GaAl2N2P [P3m1, trigonal]
functional: SevenNet-l3i5 (machine-learned potential)
bulk modulus: 107 GPa

HgSc4As4Se [R3m, rhombohedral]
functional: r²SCAN
volume: 28 Å³ per atom

TiVS4 [P2/m, monoclinic]
functional: DFT-LDA
remark: doubtful: it includes the strain energy of another functional's geometry
formation energy: -1.2 eV per atom

α-tin monoxide, uniaxially strained by -2% along [110]
functional: r2SCAN+D3(BJ)
volume: 17 Å³ per atom
measured: unstrained SnO (P4/nmm): volume = 18.13 Å³/atom (296 K, diffraction)

BeO [P42/mnm], +2% biaxial strain in the (110) plane
functional: evGW@r2SCAN
calculated band gap: 10.7 eV
measured: unstrained BeO (wurtzite, P63mc): band gap = 10.6 eV

Pt2CuAl [Pmmm, orthorhombic]
functional: GGA-PBEsol
density of states within about 0.2 eV of the Fermi level: 0.240 states/eV per atom
mean Fermi velocity: 8.428 10⁵ m/s
shear modulus (Hill average): 84.01 GPa
Young's modulus (Hill average): 223.7 GPa
Poisson's ratio (Hill average): 0.331
longitudinal speed of sound in a polycrystal: 4.764 km/s

Ag2CdGeCl6 [R3, rhombohedral]
functional: r²SCAN
hole mass (harmonic mean over directions): 1.527 m_e

gamma-TiCu [P4/nmm]
functional: r2SCAN+D3(BJ)
calculated band gap: 0.0 eV

BaIn2O4 [Fd-3m, cubic], P = 6 GPa
functional: r2SCAN+D3(BJ)
lowest optical phonon at the zone centre (negative if imaginary): 92.77 cm⁻¹
mean electronic relative permittivity: 3.975
long-wavelength refractive index (mean over directions): 1.994
birefringence (extraordinary less ordinary index): 0.000

Ti2Ni [I4/mmm, tetragonal], +2.4% biaxial strain parallel to (001), zero out-of-plane strain
functional: HSE
remark: without LO-TO splitting
highest zone-center phonon frequency: 315 cm⁻¹

Ti2Mo2GeSi [P4mm, tetragonal]
functional: r²SCAN
density of states within about 0.2 eV of the Fermi level: 0.620 states/eV per atom
Drude plasma energy (mean over directions): 4.338 eV
Drude plasma energy (in the basal plane): 4.881 eV
Drude plasma energy (along c): 2.967 eV
resistivity times mean free path, ρλ (mean over directions): 11.54 10⁻¹⁶ Ω m²
resistivity times mean free path, ρλ (in the basal plane): 9.520 10⁻¹⁶ Ω m²

Rb3ClBr2 [Immm, orthorhombic]
functional: r2SCAN+D3(BJ)
volume: 39 Å³ per atom

ordered Mg0.25Cd0.75 [Pm-3m, cubic], in the MgIn3 lattice
functional: MN12-SX
calculated band gap: 0.0 eV
measured: unstrained Mg0.25Cd0.75 (DO_19, P63/mmc): band gap = 0 eV (a metal, no gap)

Mg2HfTiN4 [P2/m, monoclinic]
functional: GGA-PBEsol
remark: doubtful
mean electron effective mass: 0.39 electron masses

Ca4N2ClI [P-6m2, hexagonal], uniaxially strained by -1% along [11-20]
functional: TASK
calculated band gap: 3.5 eV

K4H3F [I4/mmm, tetragonal]
functional: GGA-PBEsol
elastic constant C13: 7.71 GPa
elastic constant C33: 37.85 GPa
elastic constant C44: 11.09 GPa
Poisson's ratio (Hill average): 0.215
longitudinal speed of sound in a polycrystal: 4.427 km/s
transverse speed of sound in a polycrystal: 2.667 km/s

Cs2IrClBr5 [I4mm, tetragonal]
functional: r²SCAN
calculated band gap: 0.0 eV

Y3NiZn2Al3 [P-62m]
functional: HSEsol
calculated band gap: 0.0 eV

GaAl3N3P [Cm, monoclinic], -3% equibiaxial strain in (010)
functional: GGA-PBEsol
volume: 12 Å³ per atom

NbCo3Al2 [P4/mmm, tetragonal]
functional: r²SCAN
density of states within about 0.4 eV of the Fermi level: 0.510 states/eV per atom

MgCu2In [Fm-3m, cubic]
functional: GGA-PBEsol
volume: 15 Å³ per atom

Pb2AlNbO6 [I4/m, tetragonal]
functional: optPBE-vdW
lowest optical phonon at the zone centre (negative if imaginary): 44.22 cm⁻¹

CdTiSO6 [P312, trigonal]
functional: r²SCAN
remark: without LO-TO splitting
highest zone-center phonon frequency: 762 cm⁻¹

titanium dioxide-II [Pbcn, orthorhombic], -1% equibiaxial strain in (001)
functional: GGA-PBEsol
volume: 10 Å³ per atom
measured: unstrained TiO2 (P42/mnm): volume = 10.41 Å³/atom (diffraction)